Simulation summary

| Compound | Space group | Case | Theory | Remark | net magnetic moment μ [Bohr magnetons per atom] | experimental value |
|---|---|---|---|---|---|---|
| VPd6In | P4/mmm | - | HSE06 hybrid DFT | - | 0.13 | - |
| Na2CrOCl5 | Cm | - | SCAN | - | 0.11 | - |
| L21 TaCo2Al | - | under biaxial strain of -1.5% in the (001) plane | M06-SX | - | 0.50 | unstrained TaCo2Al (Fm-3m): saturation moment per atom 0.375 μB |
| Mn2FeZn | P4/mmm | - | GGA-PBEsol | - | 1.52 | - |
| EuAs2O4I | P4/mmm | - | PBEsol+U+SOC | - | 0.75 | - |
| BeHgMnTe3 | Imm2 | - | r2SCAN meta-GGA | not the ground state | 0.83 | - |
| B2 CoFe | Pm-3m | - | PBEsol+SOC | - | 2.24 | net moment 2.42 μB/atom (at room temperature, by vibrating sample magnetometry, on an annealed powder) |
| Mn2RhB2 | Cmmm | strained +3% in shear between [010] and [001] | vdW-DF-cx | - | 1.10 | - |
| BaMn2Bi2 | I4/mmm | under 2 GPa | HISS | - | 0.00 | - |
| CaFeO2 | C2/m | - | GGA-PBEsol | - | 0.68 | - |
| FeCo2Ga | Fm-3m | under biaxial strain of +0.8% in the (001) plane | optB86b-vdW | - | 1.25 | unstrained FeCo2Ga (Fm-3m): saturation moment per atom 1.29 μB (at 4.2 or 5 K) |
| Co2MnSn | Fm-3m | - | HSE06 hybrid DFT | - | 1.86 | saturation moment per atom 1.25 μB (L2_1 Heusler, magnetic measurements) |
| Li2CrInO4 | C2/m | - | PBEsol+U | - | 0.00 | - |
| VCrPt4 | Pmmm | +1.5% axial strain in the [010] direction | r2SCAN meta-GGA | doubtful | 0.25 | - |
| MnCdTe2 | P-4m2 | - | PBEsol+U | - | 1.25 | - |
| MgLu2IrO6 | R-3 | - | MS-B86bl | - | 0.10 | - |
| FeCoNi2 | P4/mmm | under biaxial strain of +1% in the (001) plane | HISS | doubtful: it relaxed to a cell whose proportions differ from the given one's by over 8% | 1.65 | - |
| In2MnZnF6 | Fm-3m | under biaxial strain of +2% in the (110) plane | HSE06 hybrid DFT | - | 0.50 | - |
| Cr2MoRh9 | P-3m1 | - | PBEsol+SOC | - | 0.25 | - |
| BaIrSiO6 | P312 | - | optB86b-vdW | - | 0.16 | - |
| Sc2HfMn | P4/mmm | - | WC | - | 0.41 | - |
| ZrVI6 | P-31m | under 2 GPa | rVV10 | not the ground state | 0.33 | - |
| ordered RuNiGe0.5Si0.5 | P4mm | constrained to the Pt2Ni2GeSi lattice | r2SCAN meta-GGA | - | 0.56 | - |
| CaMgVI6 | P312 | -1% biaxial strain in the (0001) plane | vdW-DF-cx | - | 0.33 | - |